Simulation summary

potassium scandium selenide (KScSe2) (space group P-3m1, trigonal), (10-10)-oriented surface, thickness t = 13.6 Å by DFT-HSE06 -> calculated minimum direct band gap 2.642 eV
SiTe (space group C2), sheet, 1 layer by vdW-DF-cx -> calculated minimum direct band gap 0.755 eV
Ga5InTe4S2 (space group Cm, monoclinic) by DFT (LDA) -> calculated minimum direct band gap 0.860 eV
aluminum thiophosphate (space group C2/m, monoclinic), 2D sheet, 3-layer-thick film by BLYP+D3 -> calculated minimum direct band gap 2.282 eV
lanthanum lead iodide (La2PbI2) (space group P-3m1, trigonal), 2D sheet, 3-layer-thick film by HISS+SOC -> calculated minimum direct band gap 0.693 eV
AlIn2AsSb2 (space group I-4m2, tetragonal), (100)-oriented surface, thickness t = 8.8 Å by DFT-HSE06 -> calculated minimum direct band gap 1.391 eV
aluminium selenide (space group Imm2, orthorhombic) by HSE03 -> calculated minimum direct band gap 2.289 eV [experiment: Al2Se3 (defect wurtzite, P63mc): band gap = 3.1 eV (300 K)]
Al5P2AsSb2 (space group Imm2, orthorhombic), (100)-oriented surface, thickness t = 8.2 Å by DFT-HSE06 -> calculated minimum direct band gap 1.759 eV
Sr2HgAsSb (space group Cmc21) by DFT-HSE06 -> calculated minimum direct band gap 0.426 eV
GeSi5 (space group P2/c, monoclinic), (001)-oriented surface, H-terminated 16.4 Å slab by DFT-HSE06 (remark: doubtful: the cell's symmetry or starting geometry may have kept it from a lower structure) -> calculated minimum direct band gap 1.414 eV
FrAuSe (space group Cmcm), (100) surface, 7.3 Å film by sX-LDA -> calculated minimum direct band gap 2.070 eV
NaPSe3 (space group P-1, triclinic), (100)-oriented surface, thickness t = 17.6 Å by DFT-HSE06 -> calculated minimum direct band gap 2.364 eV
gamma-tellurium dioxide (space group P212121, orthorhombic) by r2SCAN+D4 -> calculated minimum direct band gap 3.644 eV [experiment: TeO2 (alpha-TeO2 (paratellurite), P41212): smallest direct gap = 3.79 eV (powder, diffuse reflectance spectroscopy)]
lithium magnesium indium oxide (LiMgInO3) (space group Imm2, orthorhombic), (010)-oriented surface, thickness t = 8.6 Å by DFT-HSE06 -> calculated minimum direct band gap 3.749 eV
ZnCd4S4Se (space group Imm2, orthorhombic), (100)-oriented surface, thickness t = 8.1 Å by DFT-r2SCAN -> calculated minimum direct band gap 1.952 eV
Zn3HgS3Te (space group P3m1, trigonal), (11-20)-oriented surface, thickness t = 8.0 Å by DFT-HSE06 -> calculated minimum direct band gap 2.234 eV